Simulation summary

Crystal & Symmetry & Case & Functional & Remark & Result & experiment \\
\hline
AuSbSe2 & R-3m & - & PET-OMAD-S (machine-learned potential) & - & min. optical phonon freq. at Γ (imag. as negative) 32.66 cm⁻¹ & - \\
barium iridium nickel oxide Ba2IrNiO6 & Fm-3m & - & LDA & doubtful: it includes the strain energy of another functional's geometry & formation energy per atom -2.06 eV atom⁻¹ & - \\
ZrSiC2 & Pmn21 & - & PET-MAD-S 1.6 (machine-learned potential) & without LO-TO splitting & top zone-centre optical mode 883 cm⁻¹ & - \\
sodium titanium chromium sulfide Na2TiCrS4 & P2/m & keeping the Na2TiCrSe4 lattice & r2SCAN & - & largest atomic spin magnetic moment 3.157 μ_B & - \\
SrLiAuGeS2Se2 & P1 & - & HSE06 & - & cell volume per atom 24.1 Å³/atom & - \\
intermetallic Pt8NiAu & P4/m & - & r2SCAN & - & mean density of states in a window of roughly ±0.4 eV centred on EF 1.073 states/eV per atom; spin polarization ratio near the Fermi energy -13.18 %; highest Gamma-point phonon wavenumber of the calculated cell 189.4 cm⁻¹; largest atomic spin magnetic moment 1.121 μ_B; mixing enthalpy with respect to I4/m Pt4Au and I4/m Pt4Ni -5.978 meV per atom & - \\
RbGaSbH & P3m1 & - & TASK & - & calculated E_gap 1.52 eV & - \\
strontium tin oxide Sr2SnO4 & Cmce & (100) in-plane biaxial strain of -3% & HSE06 & - & calculated E_gap 4.99 eV & unstrained Sr2SnO4 (Cmce): optical gap 4.6 eV (roughly, at an unstated temperature, by optical absorption) \\
titanium vanadium indium carbide TiVInC & P-3m1 & - & r2SCAN & - & unit cell dimension a 3.077 angstrom; c 13.78 angstrom; density 6.631 g/cm^3; average nearest-neighbor distance 2.287 angstrom & - \\
Zr2As & I4/mmm & +2% uniaxial strain along [001] & HSE06 & without LO-TO splitting & top zone-centre optical mode 309 cm⁻¹ & - \\
Mg3NSb & Pm-3m & under 6 GPa pressure & evGW0@PBEsol & - & calculated direct gap Eg,dir 1.621 eV & Mg3NSb (Pm-3m): smallest direct gap 1.3 eV (film, 295 K, optical absorption onset) \\
cadmium mercury telluride Cd2Hg5Te7 & R3m & - & PBEsol & without LO-TO splitting & top zone-centre optical mode 150 cm⁻¹ & - \\